DFT results

When Zr2RhAuSn2 in R3m is calculated with GW (G0W0 from PBE), the theoretical electronic band gap is 1.2 eV.
We ran PBE+U on monoclinic BaTiO$_{3}$ in Pm and found that its theoretical electronic band gap is 2.1 eV. In experiments on BaTiO3 (tetragonal, P4mm), the band gap is 3.2 eV (approximate).
When GaAlAs2 in P3m1 is calculated with PBE, the theoretical electronic band gap is 0.6 eV.
We ran HSE06@PBE on HfSnO4 in P2/c and found that its theoretical electronic band gap is 5.2 eV.
When trigonal ordered MoS$_{0.5}$Te$_{1.5}$ in P3m1 (+1% biaxial strain in the (0001) plane) is calculated with HSE06, the theoretical electronic band gap is 0.5 eV.
We ran LDA on tetragonal ordered Ba$_{0.5}$Ca$_{0.5}$NbO$_{3}$ in P4/mmm (on the lattice of SrCaNb2O6) and found that its theoretical electronic band gap is 0.0 eV.
We ran RPBE on tetragonal ordered ZrGe$_{0.5}$Si$_{0.5}$O$_{4}$ in I-4 (-3% biaxial strain in the (001) plane, other dimensions held) and found that its theoretical electronic band gap is 4.5 eV.
We ran r2SCAN on tetragonal Ca$_{3}$Hf$_{3}$Pb$_{2}$C$_{2}$ in P-4m2 and found that its theoretical electronic band gap is 0.0 eV.
When In4SeS3 in P-3m1 is calculated with PBE+D3(BJ), the theoretical electronic band gap is 0.7 eV.
We ran PBE on orthorhombic ordered Sn$_{0.25}$Si$_{0.75}$O$_{2}$ in Fmm2 (at 3 GPa) and found that its theoretical electronic band gap is 3.5 eV.
We ran rSCAN on cubic CSi$_{7}$ in P-43m and found that its theoretical electronic band gap is 0.0 eV.
We ran HSE06@PBE on Ag2PbGeO4 in Ama2 and found that its theoretical electronic band gap is 2.7 eV.
We ran GW (G0W0 from PBE) on In2Ga2SSe3 in P3m1 and found that its theoretical electronic band gap is 1.3 eV.
When CrNb2N3 in I4/mmm is calculated with LDA (remark: not the ground state), the theoretical electronic band gap is 0.0 eV.
When monoclinic In$_{3}$Ga$_{2}$AlP$_{6}$ in Cm is calculated with HSEsol, the theoretical electronic band gap is 1.8 eV.
When tetragonal NaAgSe in P4/nmm is calculated with PW91 (remark: doubtful: so small a gap may close between the k-points), the theoretical electronic band gap is 0.1 eV.
We ran HSE06@PBE on β-quartz GeO$_{2}$ in P6$_{2}$22 (at 4 GPa) and found that its theoretical electronic band gap is 5.4 eV. Experimentally, GeO2 (amorphous) at ambient pressure has an optical gap of 5.6 eV (absorption edge, fused glass).
When TiMoS4 in P-6m2 (+0.75% uniaxial strain along [1-100]) is calculated with GFN1-xTB (tight binding) (remark: doubtful: it relaxed to a cell whose proportions differ from the given one's by over 8%), the theoretical electronic band gap is 0.1 eV.
We ran PBE on monoclinic HfO$_{2}$ in P2$_{1}$/c (+1.5% biaxial strain in the (001) plane) and found that its theoretical electronic band gap is 4.0 eV. When unstrained HfO2 (monoclinic, P21/c) is measured, the band gap is 5.8 eV.
When NaAsF6 in Fm-3m is calculated with PBEsol, the theoretical electronic band gap is 4.9 eV.
When monoclinic ordered Ga$_{0.75}$Al$_{0.25}$N in Cm (+2% biaxial strain in the (100) plane) is calculated with LDA, the theoretical electronic band gap is 2.3 eV. Experimentally, Ga0.75Al0.25N (alloy, P63mc) has a band gap of 3.95 eV (film, 106 nm, 300 K, spectroscopic ellipsometry).
We ran PBEsol+U on orthorhombic KScZr$_{2}$O$_{6}$ in Pmm2 and found that its theoretical electronic band gap is 3.6 eV.
When tetragonal ordered In$_{0.25}$Ga$_{0.25}$Al$_{0.5}$N in P-42m (+2.25% shear strain between [110] and [001]) is calculated with r²SCAN+D3(BJ), the theoretical electronic band gap is 2.4 eV.
When monoclinic YIn$_{2}$Al$_{2}$N$_{5}$ in Cm is calculated with HSE06@PBE, the theoretical electronic band gap is 2.2 eV.